PBEsol+SOC predicts that Ag1 Cu2 Ga1 S4 (Pmn2₁, #31) (-2% axial strain in the [001] direction) has an average DOS within approximately ±0.4 eV of the Fermi level of 0.674 states/eV per atom. SCAN+rVV10 gives Hf1 Se5 Te5 W4 (P3m1, #156) an average DOS within approximately ±0.4 eV of the Fermi level of 0.469 states/eV per atom. GGA-PBEsol predicts that Fe1 Mn2 Pd9 (P3̄m1, #164) has an average DOS within approximately ±0.4 eV of the Fermi level of 0.891 states/eV per atom, a near-EF spin polarization of 2.24 % and a maximum atom-resolved spin moment of 3.909 μB. rVV10 predicts that Fe1 Sn4 (P4/mcc, #124) has an average DOS within approximately ±0.4 eV of the Fermi level of 0.610 states/eV per atom. r²SCAN predicts that Cu4 La3 Si4 (I4̄3m, #217) (remark: doubtful: this method may have relaxed the cell to another structure than the given one) has an average DOS within approximately ±0.4 eV of the Fermi level of 0.405 states/eV per atom. LDA predicts that Sr4Mg4SnPb3 (Pm) (on the lattice of Sr4Mg4Ga3Sn) has an average DOS within approximately ±0.4 eV of the Fermi level of 0.184 states/eV per atom. WC predicts that Co2 Fe3 Ni6 Pt1 (Pm, #6) has an average DOS within approximately ±0.4 eV of the Fermi level of 1.097 states/eV per atom, a near-EF spin polarization of -40.34 % and a maximum atom-resolved spin moment of 2.671 μB. MS-B86bl gives Zr4NiPt3Ge4 (Pm) an average DOS within approximately ±0.4 eV of the Fermi level of 0.318 states/eV per atom. LDA gives Y8AsP3Sb4 (I4/mmm) an average DOS within approximately ±0.4 eV of the Fermi level of 0.139 states/eV per atom. LDA gives La12Ga3Al (P4/mmm) an average DOS within approximately ±0.4 eV of the Fermi level of 1.096 states/eV per atom. LDA gives Ti2NbMoS8 (Pmm2) an average DOS within approximately ±0.4 eV of the Fermi level of 0.509 states/eV per atom. GGA-PBEsol gives C6 Si2 Ta3 W1 (P3m1, #156) an average DOS within approximately ±0.4 eV of the Fermi level of 0.388 states/eV per atom. r²SCAN gives La6SbBi5 (C2/m) (+1.5% uniaxial strain along [100], other dimensions held) an average DOS within approximately ±0.4 eV of the Fermi level of 0.118 states/eV per atom, an elastic strain energy of 2.142 meV/atom and a stress along the uniaxial loading direction (positive for tension) of 1.272 GPa. GGA-PBEsol predicts that Ag1 Cu1 Pd1 S4 (Imma, #74) has an average DOS within approximately ±0.4 eV of the Fermi level of 0.526 states/eV per atom. HSE gives Cu5 Ru3 Ti8 (P4mm, #99) an average DOS within approximately ±0.4 eV of the Fermi level of 0.677 states/eV per atom. GGA-PBEsol gives Co4 Ge1 Si1 Y2 (Amm2, #38) (ferromagnetic (110) sheets with alternating magnetization) an average DOS within approximately ±0.4 eV of the Fermi level of 0.740 states/eV per atom. GGA-PBEsol predicts that high-temperature V₃O₅ (C2/c, #15) has an average DOS within approximately ±0.4 eV of the Fermi level of 0.640 states/eV per atom, a near-EF spin polarization of 80.88 % and a maximum atom-resolved spin moment of 1.662 μB. In the lab, V3O5 (P2/c) shows an ordered moment of 1.05 μB (for V, 1.5 K, neutron powder diffraction). r²SCAN gives C1 Ge8 Si3 (P3m1, #156) an average DOS within approximately ±0.4 eV of the Fermi level of 0.082 states/eV per atom. TPSS predicts that Co2 Mo1 Pt1 (I4/mmm, #139) has an average DOS within approximately ±0.4 eV of the Fermi level of 1.009 states/eV per atom and a maximum atom-resolved spin moment of 1.267 μB. HSE06+D3(BJ) gives Mo3 Re1 S7 Se1 (P3m1, #156) an average DOS within approximately ±0.4 eV of the Fermi level of 0.205 states/eV per atom, a near-EF spin polarization of 39.65 % and a maximum atom-resolved spin moment of 0.648 μB. LDA gives Bi2 Sb1 Sc6 Te3 (C2/m, #12) (-4.5% (001) biaxial strain, out-of-plane dimension fixed) an average DOS within approximately ±0.4 eV of the Fermi level of 0.505 states/eV per atom. r²SCAN gives Sn5Zn2Se3Te4 (Imm2) an average DOS within approximately ±0.4 eV of the Fermi level of 0.185 states/eV per atom. LDA gives C4 Mg1 N8 Sn3 (R3̄m, #166) (in the unit cell of MgZn₃C₄N₈) an average DOS within approximately ±0.4 eV of the Fermi level of 0.084 states/eV per atom. r²SCAN predicts that Ag1 Cr3 Se8 (C2/m, #12) (non-spin-polarized) has an average DOS within approximately ±0.4 eV of the Fermi level of 0.720 states/eV per atom and an energy referenced to the state obtained from a ferromagnetic (FM) initial guess of 673.9 meV per Cr atom. TM predicts that Fe2 In1 Ti1 (P4/mmm, #123) (ferromagnetic alignment) has an average DOS within approximately ±0.4 eV of the Fermi level of 0.931 states/eV per atom, a near-EF spin polarization of -53.68 % and a maximum atom-resolved spin moment of 0.504 μB. vdW-DF-C09 predicts that Ge2 Ni7 Si2 (P3m1, #156) has an average DOS within approximately ±0.4 eV of the Fermi level of 0.526 states/eV per atom. LDA gives Au3 W1 (Pmmn, #59) an average DOS within approximately ±0.4 eV of the Fermi level of 1.004 states/eV per atom. N12 predicts that Al3 Co2 Fe2 Si1 (P4/mmm, #123) (ordering with P4/mmm symmetry, 8% of pairs unlike) has an average DOS within approximately ±0.4 eV of the Fermi level of 0.775 states/eV per atom and a maximum atom-resolved spin moment of 0.366 μB. LDA predicts that In4 Ti7 (R3̄m, #166) has an average DOS within approximately ±0.4 eV of the Fermi level of 1.360 states/eV per atom. optB88-vdW gives Cu2 Si2 U1 (I4/mmm, #139) an average DOS within approximately ±0.4 eV of the Fermi level of 1.186 states/eV per atom and a maximum atom-resolved spin moment of 2.096 μB. Experiment gives Cu2 Si2 U1 (I4/mmm) an ordered moment of 2 μB (for U, neutron powder diffraction). GGA-PBEsol gives Hf12 S1 Te3 (P1, #1) (+3.6% (001) biaxial strain, out-of-plane dimension fixed) an average DOS within approximately ±0.4 eV of the Fermi level of 0.720 states/eV per atom, an elastic strain energy of 44.53 meV/atom and a mean in-plane stress σ∥ (positive = tensile) of 8.719 GPa. GGA-PBEsol predicts that Co1 Ir1 Ta1 (Pmma, #51) has an average DOS within approximately ±0.4 eV of the Fermi level of 0.586 states/eV per atom and a relative energy E_rel (reference: Pmmm ordering) of 8.688 meV/atom.